Calculations on BaPbTi2O6 (space group Fm-3m) with LDA yield a calculated direct band gap of 1.861 eV.
With PET-OMat-S (machine-learned potential), we obtain for ZnSnP2 (space group P-4m2) a wavenumber of the lowest-lying optical phonon at the Brillouin zone centre (negative if imaginary) of 83.62 cm^-1.
With GGA-PBEsol, we obtain for BiNbLi2O6 (space group R3) a calculated direct band gap of 1.639 eV.
With GGA-PBEsol, we obtain for AgSbOSe (space group P3m1) a DOS within ~0.4 eV of E_F of 0.349 states/eV per atom.
Calculations on Ni2CoMn (space group Pmmm) ([100] axis strained uniaxially by -1%) with GGA-PBEsol yield a magnetization M of 0.00 μB per atom.
Calculations on CuPt-ordered In2PAs (space group R3m) with PET-OMat-S+D3(BJ) (machine-learned potential) yield a formation energy per atom of -0.17 eV/atom.
With HSE03, we obtain for Pb3S2Te (space group I4/mmm) a calculated direct band gap of 0.278 eV.
With GGA-PBEsol, we obtain for tetragonal SrSnO3 (space group I4/mcm) (remark: doubtful: it includes the strain energy of another functional's geometry) a formation energy per atom of -2.34 eV/atom.
With GGA-PBE, we obtain for GeSi2O6 (space group C222) (+2% uniaxial deformation along [100], cell otherwise fixed) a mean nearest-neighbor separation of 1.656 Å.
Calculations on AlNb6Sb (space group Pm-3) with GGA-PBEsol yield a formation energy per atom of -0.25 eV/atom.
Calculations on SnHfPb2O6 (space group Fm-3m) with SCAN (remark: doubtful) yield a harmonic mean of the directional hole effective masses of 0.802 m₀.
With GGA-PBEsol, we obtain for TiTaSi2 (space group Pmmm) (using the ZrTiSi2 cell parameters) (remark: without LO-TO splitting) a highest Γ-point phonon frequency of 330 cm^-1.
Measurements on HfSi (Pnma) find a volume of 16.97 Å³/atom (diffraction). With GGA-PBEsol, we obtain for hafnium monosilicide (HfSi) (space group Cmmm) a V/N of 17.1 A^3/atom.
Calculations on HfZrSi2O8 (space group Amm2) (at 1.5 GPa) with PBE+D3(BJ) yield a calculated E_g of 2.65 eV.
With Stillinger-Weber (force field), we obtain for Zn5S4Te (space group I-4m2) (-4.5% equibiaxial strain in (001)) a total energy per atom referenced to zero strain of 31.59 meV per atom and an average in-plane stress (σ_xx + σ_yy)/2 (tensile > 0) of -4.827 GPa.
Calculations on BAlSb2 (space group R3m) (+0.5% equibiaxial strain in (0001)) with GGA-PBE yield a V/N of 24.3 A^3/atom.
With LDA, we obtain for Nb3TaO8 (space group Pmmm) (remark: doubtful: it includes the strain energy of another functional's geometry) a formation energy per atom of -3.00 eV/atom.
Experiment gives Te (P3221) a shear modulus of 16.7 GPa (polycrystal, 298 K), a Young's modulus of 41 GPa, a C11 of 32.57 GPa (single crystal), a C12 of 8.45 GPa (single crystal), a C13 of 25.7 GPa (single crystal) and a C33 of 70.8 GPa (single crystal). Calculations on trigonal tellurium with GGA-PBEsol yield a Hill shear modulus of 23.54 GPa, a Young's modulus (Voigt–Reuss–Hill average) of 58.15 GPa, a C11 of 53.90 GPa, a C12 of 13.11 GPa, a C13 of 33.78 GPa and a C33 of 88.40 GPa.
Calculations on TaNb2TiSi4 (space group Pmm2) (+2% uniaxial deformation along [100], cell otherwise fixed) with GGA-PBEsol yield a mean nearest-neighbor separation of 2.616 Å, a minimum first-shell distance around Si of 2.591 Å and a longest Si–neighbour distance in the first coordination sphere of 2.973 Å.
When HfC (face-centred cubic, Fm-3m) is measured, the density is 12.7 g/cm³ (theoretical density). Calculations on zincblende hafnium monocarbide with GGA-PBEsol yield a crystal density of 10.02 g cm⁻³, a mean nearest-neighbor separation of 2.173 Å, an a-axis lattice constant of 5.017 Å and a ⟨d⟩ from the Hf site to its 4 NNs of 2.173 Å.
Calculations on LiKHI (space group P4mm) with GGA-PBE (remark: doubtful) yield a harmonic mean of the directional hole effective masses of 0.706 m₀.
Calculations on InB2P3 (space group Imm2) with GGA-PBEsol yield a V/N of 15.1 A^3/atom.
Calculations on ScYN2 (space group P4/mmm) with SevenNet-0 (machine-learned potential) yield a wavenumber of the lowest-lying optical phonon at the Brillouin zone centre (negative if imaginary) of 174.3 cm^-1.
With HSE06@PBE, we obtain for CaC2-type barium peroxide a calculated direct band gap of 3.947 eV.